DFT results

## Zn₅SSe₂Te₂ (Cm, #8)
PBEsol results
calculated band gap: 0.99 eV

## Sn₄OF₆(010) surface (P2₁2₁2₁, #19), 10.7 Å thick
LAK results
electron affinity: 2.22 eV

## VCo₂Ga₃(110) surface (P4/mmm, #123), 5.9 Å thick
PBEsol results
remark: doubtful
mean distance to the nearest neighbour: 2.437 Å
distance between the film's outermost nuclei: 4.391 Å
shortest distance between two atoms: 2.377 Å

## Ba3Cr2O8 (R-3m), Ca substituting for Ba (6-fold site), 1 in 6
r2SCAN results
remark: doubtful: the cells may differ in a second way, such as a distortion that only some of them made, so their differences needn't come from the stated change
density of states within about 0.4 eV of the Fermi level: 0.255 states/eV per atom

## GeBi₄Te₇ (P3̄m1), iridium dopant on a bismuth site (site 2 of 2), 1 out of 12
LDA results
calculated widest gap near the Fermi level: 0.395 eV
calculated gap between filled and empty levels: 0.395 eV
expt.: undoped GeBi4Te7 (P-3m1): band gap = 0.22 eV (0 K, intrinsic conductivity against temperature)

## MgSc6Cu5 (Cmmm), (010) surface, 20.8 Å film
MACE-MPA-0 (machine-learned potential) results
surface energy: 1.16 J/m²

## MoNi2 (Cmcm), (001) surface, 4.2 Å film
MS1 results
density of states within about 0.2 eV of the Fermi level: 0.921 states/eV per atom

## ScCuSe₂(100) surface (C2/m, #12), 12.5 Å thick
HSE12s results
calculated band gap: 1.69 eV

## Zr₄N₃ (R3m, #160), V_N⁰ (site 3 of 3), supercell of 28 atoms, under zirconium-rich conditions
MACE-MPA-0 (machine-learned potential) results
formation energy: -0.50 eV

## Sr₆PtNi (P-31c, #163), Ir_Pt, sublattice concentration 1/4
r2SCAN results
substitution energy: 1.58 eV

## TiGeO₄(100) surface (I-4m2, #119), 7.4 Å thick
r2SCAN results
calculated band gap: 3.44 eV

## SrTiPt₂Al (I-4m2, #119), V_Al⁰, 25-atom supercell, elemental reference states
r2SCAN results
formation energy: 2.36 eV

## HFeO₂ (P1, #1), Oᵢ⁰, 32-atom supercell, elemental reference states
optB88-vdW results
remark: doubtful: it includes the strain energy of another functional's geometry
formation energy: 1.46 eV

## Ir4MgZnAl2 (I4/mmm)
PBEsol results
volume: 13.6 Å³ per atom

## half-Heusler TiPtGe (F-43m), V substituting for Ge, 25% V
r2SCAN results
remark: doubtful: the moment doesn't fit the electron count, so bands are partly filled on this k-mesh
net spin moment of the cell: 2.725 μB
largest spin moment on one atom: 2.032 μB

## CaGaI₃(110) surface (C2/m, #12), 6.5 Å thick
TASK results
electron affinity: 2.07 eV

## SrCa₅Zn₆(010) surface (Cmmm, #65), 7.8 Å thick
HSE12 results
work function: 3.14 eV

## TaNbC₂ (P4/nmm, #129), V_Ta⁰, 32-atom simulation cell
r2SCAN-L results
density of states within about 0.4 eV of the Fermi level: 0.320 states/eV per atom

## LuZn₁₂ (C2/m, #12), In_Zn (10-fold site), sublattice concentration 1/24
r2SCAN+D3(BJ)-ATM results
substitution energy: 0.87 eV

## In₃GaSe₃S (Pm, #6), two-dimensional crystal, 2-layer
r2SCAN+D3(BJ) results
cleavage energy: 0.28 J/m²

## K3NO3 (I4cm), S substituting for O (6-fold site), 1 in 12
r2SCAN results
remark: doubtful
substitution energy: 0.48 eV

## Hf₃TiS₄Se₄ (Pm, #6), two-dimensional crystal, thickness 1 layer
rVV10 results
calculated smallest direct gap: 0.367 eV

## ZrW₄Mo₅(110) surface (P4/mmm, #123), 8.9 Å thick
PBEsol results
surface energy: 3.04 J/m²

## FrPbBi (Imm2), (010) surface, 10.8 Å film
r2SCAN results
ionization energy: 3.43 eV

## RbVBr₃(10-10) surface (P6₃/mmc, #194), 12.7 Å thick
r2SCAN results
magnetic moment: 0.60 μB per atom

## A15 Mo3Sn (Pm-3n), Al substituting for Mo, 1 in 24
TM results
density of states within about 0.4 eV of the Fermi level: 0.577 states/eV per atom

## MoPd₈ (I4/mmm, #139)
MEAM (force field) results
elastic constant C44: 80.81 GPa
Poisson's ratio (Hill average): 0.378
longitudinal speed of sound in a polycrystal: 4.895 km/s
transverse speed of sound in a polycrystal: 2.170 km/s
elastic Debye temperature: 297.4 K

## SrMg₂PtIn (I4mm, #107), Ag_In, sublattice concentration 1/5
HSE06 results
substitution energy: 0.21 eV

## HfWO₄(110) surface (I4₁md, #109), 9.6 Å thick
r2SCAN results
mean distance to the nearest neighbour: 1.931 Å
distance between the film's outermost nuclei: 9.516 Å
shortest distance between two atoms: 1.816 Å

## Mg₃La, slab model of the (0001) surface, ~8 Å thick, outermost La replaced by Cd
PBEsol results
mean distance to the nearest neighbour: 3.108 Å
height between the outermost atoms: 5.149 Å
distance from a replaced site to the nearest atom of the rest of the film: 2.972 Å

## CdHg4Se4Te (I-4m2), (100) surface, 8.8 Å film
PBEsol results
electron affinity: 4.64 eV

## YSc2Zn (P4/mmm), neutral B interstitial, 32-atom cell
r2SCAN+SOC results
density of states within about 0.4 eV of the Fermi level: 1.121 states/eV per atom